First-principles data

Within r2SCAN, beta-Ti is found to have a volume of 17.2 Å^3/atom. When it is measured, the volume is 17.68 Å³/atom (298 K, diffraction).

Within PBEsol, IrO2 (space group P42/mnm) is found to have a basal-plane resistivity due to electron-phonon scattering at room temperature of 6.948 micro-ohm cm, a phonon-induced electrical resistivity in the c direction at room temperature of 11.32 micro-ohm cm, a dimensionless electron–phonon coupling λ_el-ph of 0.156 and an electron mean free path at room temperature of 16.30 nm. As measured, it has a resistivity of 28 μΩ cm (rutile, single crystal, in the basal plane, 300 K, resistivity) and a resistivity of 49 μΩ cm (rutile, single crystal, along c, 300 K, resistivity).

Within r2SCAN, inverse perovskite K3AuO (remark: doubtful) is found to have a directional harmonic mean hole mass ⟨1/m_h*⟩⁻¹ of 2.092 m_e.

Within r2SCAN, rocksalt HfC is found to have a dimensionless electron–phonon coupling λ_el-ph of 0.190 and an electron mean free path at room temperature of 24.59 nm.

HfNbCN (space group P3m1) was studied in PBEsol, where its formation energy per atom equals -1.16 eV/atom.

Ba (space group Im-3m) (-2.4% uniaxial strain along [111]) was studied in PBEsol, where its ρ_0λ within the basal plane equals 21.83 10⁻¹⁶ Ω m², its c-axis resistivity scaling figure of merit (ρ_0λ) equals 22.13 10⁻¹⁶ Ω m², its energy relative to the unstrained structure equals 2.703 meV per atom and its applied uniaxial stress (σ > 0 for tension) equals -0.624 GPa.

Within PBEsol, NbSe (space group Pm-3m) is found to have a lowest zone-centre optic mode frequency (negative when imaginary) of -102.6 cm^-1.

TaWMoC2 (space group R3m) was studied in PET-OMat-S (machine-learned potential), where its volume equals 12.1 Å^3/atom.